Computed values

Li2CoMn3O8 [R3m] (-1% biaxial strain in the (0001) plane) was studied in PBEsol+U, where its magnetic moment per atom equals 0.4 μ_B/atom.
alpha-GeTe was studied in PET-MAD-S 1.6 (machine-learned potential), where its lowest q = 0 optical phonon frequency ν_opt (minus sign if imaginary) equals 111.9 cm⁻¹.
Within GGA-PBE, Sc2CS [R3m] is found to have a volume per atom of 20 Å³ per atom.
F6LiMg2Na [Amm2] (at 5 GPa) was studied in r²SCAN, where its a-axis length equals 7.147 angstrom, its b lattice parameter equals 2.888 angstrom, its length of lattice vector c equals 9.335 angstrom, its calculated density equals 3.319 g/cm³, its mean nearest-neighbour distance equals 1.977 angstrom and its minimum first-shell coordination distance d_min of Na equals 2.199 angstrom.
Within PBE+D3(BJ), a two-dimensional structure of Sb2Te3 (remark: doubtful) is found to have a directionally averaged hole effective mass (harmonic mean) of 0.452 m_0.
GeNi2Pt2Si3 [Pm] (-1% equibiaxial strain in (100)) was studied in MACE-MPA-0 (machine-learned potential), where its volume per atom equals 14 Å³ per atom.
In the lab, unstrained LaMn2Si2 (I4/mmm) shows a volume of 18.03 Å³/atom (diffraction). LaMn2Si2 [I4/mmm] (-3% biaxial strain in the (001) plane) was studied in PET-OMat-S (machine-learned potential), where its volume per atom equals 17 Å³ per atom.
CoNa2O4Ru [C2/m] was studied in HSE, where its magnetic moment per atom equals 0.6 μ_B/atom.
Within LAK, N5Ta2Ti2Zr [R3m] (remark: doubtful: it includes the strain energy of another functional's geometry) is found to have an enthalpy of formation of -1.4 eV/atom.
Within PET-MAD-S 1.6 (machine-learned potential), Hf2MoN3 [P-3m1] is found to have a C44 of 173.6 GPa, a Voigt-Reuss-Hill Poisson ratio ν_VRH of 0.326, a vL (polycrystal) of 5.490 km/s, an isotropic aggregate VS of 2.787 km/s and an elastic Debye temperature θD of 416.4 K.
Within r²SCAN, BaGaIn2NaP4 [P-42m] (-3% axial strain in the [001] direction) (remark: doubtful) is found to have a near-Fermi-level density of states (DOS, window half-width ≈ 0.2 eV) of 0.027 states/eV per atom.
Within GGA-PBE, Ge3Ta2Zr [P-3m1] (remark: doubtful: it includes the strain energy of another functional's geometry) is found to have an enthalpy of formation of -0.2 eV/atom.